Calculated properties

crystal	space group	system	functional	remark	result	experiment
CdZn3O4	Pm	+3% biaxial strain in the (001) plane, other dimensions held	DFT-PBE	-	elastic strain energy 17.62 meV/atom; average in-plane stress (tensile positive) 6.762 GPa	-
CdSnO2	P4mm, #99	-	PBE+D3(BJ)+SOC	-	theoretical direct band gap 1.098 eV	-
MgPbCl2Br2	Cm, #8	-	DFT (LDA)	doubtful: it includes the strain energy of another functional's geometry	heat of formation -1.55 eV/atom	-
InN	P-6m2, #187	-	r2SCAN+D4	-	average volume per atom 13.0 Å^3/atom	InN (P63mc): volume 15.39 Å³/atom (diffraction)